We ran HSE06+D3(BJ) on NbO2F [Cc] and found that its computed band gap is 3.91 eV. When NbO2F (alloy, Pm-3m) is measured, the band gap is 3.29 eV (UV-vis diffuse reflectance).
When WTi5 [R32] (on the lattice of WAl5) is calculated with HSE06, the computed band gap is 0.00 eV.
We ran HSE06 on trigonal TiSnPtSe₆ [P312] and found that its computed band gap is 0.82 eV.
When SiGe [Pnnm] is calculated with evGW@r2SCAN, the computed band gap is 0.99 eV. Experiment gives Si0.5Ge0.5 (alloy, amorphous) an optical gap of 1.43 eV (film, hydrogenated a-Si,Ge:H, about 50 at.% Ge, magnetron sputtered, Tauc plot).
We ran r2SCAN+D3(BJ) on Sn3Se4Te2 [P3m1] (at 2 GPa) and found that its computed band gap is 0.00 eV.
When tetragonal SnSiO₄ [I-4] (at 2.5 GPa) is calculated with PBEsol, the computed band gap is 3.19 eV.
We ran MN12-SX on tetragonal WSe₂O [P4/mmm] and found that its computed band gap is 0.00 eV.
We ran HSE06 on Ba2STe [P4/mmm] and found that its computed band gap is 2.55 eV.
When rhombohedral ZnGaAsS [R3m] (+1.5% equibiaxial strain in (0001)) is calculated with LDA, the computed band gap is 0.88 eV.
We ran HISS+SOC on TaPd2Al [Cmmm] and found that its computed band gap is 0.00 eV.
We ran r2SCAN on orthorhombic GaAl₃N₄ [Pmn2₁] and found that its computed band gap is 4.18 eV. In the lab, Al0.75Ga0.25N (alloy, wurtzite, P63mc) shows a band gap of 5.25 eV (film, 300 K, deep-UV photoluminescence).
When tetragonal Sn₅C₃ [I-42m] is calculated with r2SCAN, the computed band gap is 0.00 eV.
We ran HSE06 on t-HfO₂ (-1.2% equibiaxial strain in (100)) and found that its computed band gap is 6.30 eV. When unstrained HfO2 (P21/c) is measured, the band gap is 5.9 eV.
We ran HSE06 on tetragonal LuSc₃S₄F₄ [I4mm] (+1.5% equibiaxial strain in (110)) and found that its computed band gap is 1.64 eV.
We ran TASK on RbCsTe [P4/nmm] and found that its computed band gap is 4.11 eV.
When tetragonal BeCu₂SiS₄ [I-42m] (+1% equibiaxial strain in (100)) is calculated with HSE06, the computed band gap is 2.75 eV.